First-principles data

* AlNbAs2Br2, sheet, -1.6% biaxial strain in its plane: HSE06@PBE (remark: doubtful) electron affinity (EA) 4.44 eV
* AlInO$_{3}$ (Cc), under uniaxial strain of +3% in the [010] direction: PBE longest In bond length in the first coordination shell 2.185 Å, average lateral strain -1.025 %
* high tridymite (silica), (10-10) biaxial strain, ε = -1.6%: PBE+D3(BJ) (remark: doubtful) direction-averaged hole mass m$_{h}$ (harmonic mean) 1.505 m_0
* CoFeGa4O8 (F-43m), at 9 GPa: PBEsol (remark: doubtful) DOS near E$_{F}$ (about ±0.4 eV) 0.327 states/eV per atom, spin polarization around the Fermi energy -98.92 %
* CoAuGeSi (Pmn21), -2.4% biaxial strain in the (010) plane: PBEsol DOS near E$_{F}$ (about ±0.2 eV) 0.367 states/eV per atom, energy difference ΔE with respect to the unstrained lattice 10.39 meV atom⁻¹, average in-plane stress (tensile positive) -4.711 GPa
* Fe$_{2}$MnNi$_{5}$Pd$_{4}$ (Pmm2), (001) biaxial strain, ε = +2%: PBEsol DOS near E$_{F}$ (about ±0.4 eV) 0.844 states/eV per atom, spin polarization around the Fermi energy -43.85 %, largest local spin magnetic moment μ$_{spin}$ 3.457 μB, energy difference ΔE with respect to the unstrained lattice 7.346 meV atom⁻¹, average in-plane stress (tensile positive) 4.660 GPa
* B1 cadmium selenide: PBEsol average Fermi velocity 4.520 10⁵ m/s, Voigt–Reuss–Hill shear modulus 31.02 GPa, polycrystalline Young's modulus (Hill) 81.47 GPa, relative energy vs. the wurtzite polymorph 96.07 meV atom⁻¹; vs measured: CdSe (P63mc): shear modulus 15.29 GPa (polycrystal, 295 K, from pulse-echo speeds of sound), Young's modulus 50 GPa
* AlTa$_{3}$ (Pm-3n): rVV10 mean atomic volume 17.8 Å3/atom
* CrSe$_{4}$V (Imma), under 2 GPa: PBE DOS near E$_{F}$ (about ±0.4 eV) 0.636 states/eV per atom, spin polarization around the Fermi energy 2.17 %, largest local spin magnetic moment μ$_{spin}$ 2.383 μB
* ordered Hf$_{0.5}$Zr$_{0.5}$GeO$_{4}$ (I-4), (001) biaxial strain, ε = -1.5%: PBEsol unit-cell parameter a 4.787 Å, c lattice constant 10.64 Å, ρ 7.396 g/cm³, average nearest-neighbor distance 1.825 Å, shortest Hf nearest-neighbour distance 2.100 Å, longest Hf bond length in the first coordination shell 2.253 Å
* AlBNP (Pmm2): PBE+D3(BJ) unit-cell parameter a 2.912 Å, length of lattice vector b 5.455 Å, c lattice constant 6.074 Å, ρ 2.848 g/cm³, average nearest-neighbor distance 1.670 Å
* Pb2ZrSnO6 (Amm2), -2.25% biaxial strain in the (100) plane: PBEsol (remark: doubtful) energy difference ΔE with respect to the unstrained lattice 14.50 meV atom⁻¹